DFT results

MACE-MPA-0+D3(BJ) (machine-learned potential) gives O5Y2Zr (C2/c) ((001) plane strained biaxially by +0.75%) a strain energy per atom of 1.150 meV per atom and a mean biaxial stress (tension positive) of 1.688 GPa. GGA-PBEsol predicts that Be2Cd4Se3Te3 (P3m1) has a mh* (harmonic average over directions) of 0.225 m_e. r²SCAN predicts that GeNiPdSi (P21/m) ((001) plane strained biaxially by +4.5%) has a mean density of states in a window of roughly ±0.2 eV centred on EF of 0.317 states/eV per atom. r²SCAN gives AsGa6Sb5 (Cm) (remark: doubtful: the gap is so narrow that the bands may be crossed or inverted) a calculated bandgap energy of 0.1 eV. rev-vdW-DF2 predicts that GaIn3S2Se2 (P3m1) ((0001) biaxial strain, ε∥ = +4.5%, ε⊥ = 0) has a strain energy per atom of 28.19 meV per atom and a mean biaxial stress (tension positive) of 3.347 GPa. MACE-MPA-0 (machine-learned potential) gives Sc3In3AlN7 (Cm) a Hill shear modulus of 107.1 GPa, a Hill-averaged Young's modulus of 268.3 GPa, a ν (Hill average) of 0.253, a longitudinal sound velocity vl (polycrystalline) of 7.276 km/s, a transverse sound velocity vt of the polycrystalline aggregate of 4.186 km/s and an elastic-constant Debye temperature TD of 609.2 K. GGA-PBEsol gives a two-dimensional crystal of GaIn2SSe2 (-1.5% uniaxial strain along the shortest lattice vector) a unit-cell edge length a of 3.789 Å, a cell length b of 20.10 Å, an average distance from each atom to its closest neighbor of 2.508 Å, a distance between the outermost atomic planes of 5.271 Å, a d_min(In–first shell) of 2.536 Å and a largest In–ligand distance in the first coordination shell of 2.763 Å. MACE-MPA-0+D3(BJ) (machine-learned potential) predicts that Al2NP (P-6m2) (remark: doubtful: it relaxed to a cell whose proportions differ from the given one's by over 8%) has a formation energy of 0.1 eV/atom. GGA-PBE predicts that BiSi2NbO8 (I-4m2) (+2.25% uniaxial strain along [001], other dimensions held) has a conduction-band effective mass of 1.46 m_e. GGA-PBE predicts that a two-dimensional crystal of MoS4W has an E_vac − E_CBM of 5.7 eV. GGA-PBE gives NiSi (Pmmn) ((001) biaxial strain, ε∥ = +1.5%, ε⊥ = 0) (remark: without LO-TO splitting) a maximum zone-center phonon frequency (no LO-TO splitting) of 390 cm-1. As measured, NiSi (Pnma) has a highest zone-centre phonon of 398 cm⁻¹ (film, Raman scattering at room temperature). GGA-PBEsol predicts that GeHgO3 (R32) (external pressure of 3 GPa) (remark: doubtful) has a mean density of states in a window of roughly ±0.2 eV centred on EF of 0.034 states/eV per atom. LDA predicts that Mo2SSeTe2 (P3m1) has a volume of 21 Å³ per atom. GGA-PBEsol gives Ag3LiO2 (Pn-3m) a mean density of states in a window of roughly ±0.4 eV centred on EF of 0.535 states/eV per atom. r²SCAN gives HfN4NbRuTi (P2/m) a calculated bandgap energy of 0.0 eV. PW91 predicts that AsBrCuGa (I212121) (uniaxial strain ∥ [100]: -2.25%, transverse dimensions constant) has a strain energy per atom of 2.201 meV per atom and a stress along the uniaxial loading direction (positive for tension) of -1.265 GPa. GGA-PBEsol predicts that HfNbTi2Si4 (Pmmm) (+0.75% biaxial strain in the (100) plane) has a volume of 15 Å³ per atom. r²SCAN predicts that NiAl2 (P21/m) (+2.25% shear strain between [100] and [010]) has a calculated bandgap energy of 0.0 eV. LDA predicts that zinc-blende AlN has a D_calc of 3.305 g/cm³, an average distance from each atom to its closest neighbor of 1.884 Å, a unit-cell edge length a of 4.351 Å and an average nearest-neighbor distance at the 4-coordinate N site of 1.884 Å. In experiments on it, a = 4.38 Å (zincblende, metastable polytype). In experiments on AlN (wurtzite, P63mc), the density is 3.26 g/cm³ (300 K). PET-MAD-S 1.6 (machine-learned potential) gives LiGaMo2O8 (P-1) (-3.6% biaxial strain in the (010) plane) a volume of 12 Å³ per atom. In the lab, unstrained LiGaMo2O8 (P-1) shows a volume of 12.93 Å³/atom (293 K, diffraction). PBE+U predicts that AgGd2PSi (Cmc21) has a unit-cell edge length a of 4.168 Å, a cell length b of 15.44 Å and a length of lattice vector c of 7.173 Å. GW (G0W0 from LDA) gives Cu4OS (P-43m) (uniaxial strain ε = -2% along [111]) a calculated bandgap energy of 1.7 eV. GGA-PBEsol predicts that BMnV (Fmmm) has a total magnetic moment per atom of 0.1 μ_B/atom. PET-MAD-S 1.6 (machine-learned potential) gives Hg2STe (Pmmn) a volume of 25 Å³ per atom.